{"compound": "hexagonal ScF₃", "space_group": "No. 190", "method": "DFT-r2SCAN", "electronic permittivity by r2SCAN": 1.99}
{"compound": "monoclinic SbAsTe₃", "space_group": "No. 12", "method": "DFT-r2SCAN", "electronic permittivity by r2SCAN": 27.03}
{"compound": "VO2F", "space_group": "P1", "method": "DFT-r2SCAN", "electronic permittivity by r2SCAN": 4.84}
{"compound": "LuAlB2O6", "space_group": "C2/c", "method": "DFT-r2SCAN", "electronic permittivity by r2SCAN": 3.38}
{"compound": "SrO2", "space_group": "R-3", "method": "DFT-r2SCAN", "electronic permittivity by r2SCAN": 2.39}
{"compound": "monoclinic GeO₂", "space_group": "No. 12", "experiment": "GeO2 (P42/mnm): electronic permittivity 4.1 (in the basal plane)", "method": "DFT-r2SCAN", "electronic permittivity by r2SCAN": 2.99}
{"compound": "monoclinic NbVO₅", "space_group": "No. 8", "method": "DFT-r2SCAN", "electronic permittivity by r2SCAN": 5.87}
{"compound": "tetragonal AlPO₄", "space_group": "No. 131", "experiment": "AlPO4 (P3221): electronic permittivity 2.32 (in the basal plane, optical value quoted from Weber's handbook)", "method": "DFT-r2SCAN", "electronic permittivity by r2SCAN": 2.01}
{"compound": "tetragonal MgSe", "space_group": "No. 93", "experiment": "MgSe (rock salt, Fm-3m): electronic permittivity 5.9", "method": "DFT-r2SCAN", "electronic permittivity by r2SCAN": 4.10}